Calculated properties

Formula; Symmetry; Case; Theory; Result; experiment
Co2Ni6Cu3; R-3m; -; r²SCAN; calculated band gap 0.00 eV; -
calcite-type indium borate; -; -; G₀W₀@r2SCAN, before the exciton; calculated band gap by G0W0, before the exciton 5.66 eV; -
chalcopyrite CuBSe2; I-42d, no. 122; -; DD-r2SCANH with spin-orbit coupling; excess of the least direct gap over the band gap by DD-r2SCANH 0.00 eV; -
Mo15AlCa16O48; P-1, no. 2; -; r2SCAN+U; formation energy -2.67 eV/atom; -
delafossite YCuO2; R-3m; -; derived from r2SCAN, and from the RPA on the lowest face (on RPBE's orbitals, with r2SCAN's relaxation); Griffith toughness by the RPA 0.424 MPa √m; -
ZnCd4O5; R3m, no. 160; -; HSE; "calculated least direct gap 1.06 eV; calculated band gap with spin-orbit coupling 1.05 eV"; Cd0.8Zn0.2O (alloy, Fm-3m): optical gap = 2.52 eV (film, Optical gap)
GaNi9B8; Cmcm, no. 63; -; revTPSS; "density 7.53 g/cm³; states at Fermi level 0.47 per eV per atom"; -
TaZn2N3; Cmc2_1, no. 36; -; an optimally tuned hybrid (PBE-based, with a spin-orbit correction); calculated excess of the least direct gap over the band gap, by the optimally tuned hybrid 0.08 eV; -
(10-10) Mo3NaSe3 surface; P6_3/m, no. 176; -; the study of adsorption in HSE06 (starting from r2SCAN+rVV10's structures); adsorption energy of CO by HSE06 -0.32 eV; -
(10-10) Fe9Nb2Zr surface; P3m1, no. 156; -; r²SCAN; surface energy 2.47 J/m2; -
MgIr2; P63/mmc; (20-23) surface; r²SCAN; surface energy 2.00 J/m2; -
zinc-blende gallium phosphide; F-43m, no. 216; -; r2SCAN+rVV10, averaged at 300 K; mean hole mass 0.40 mₑ; hole mass = 0.6 m_e (cubic)
LaAl3O6; C2/c; -; HSE; calculated band gap 5.74 eV; -
(10-12) Ni2U surface; P6_3/mmc, no. 194; -; r²SCAN; surface energy 1.85 J/m2; -
GaPdLa; Pnma, no. 62; -; r²SCAN; magnetic moment 0.00 μB/atom; -
Sc2TeO6; P321; -; r²SCAN; "density 4.88 g/cm³; energy above competing phases -77 meV/atom; cohesive energy 5.74 eV/atom"; -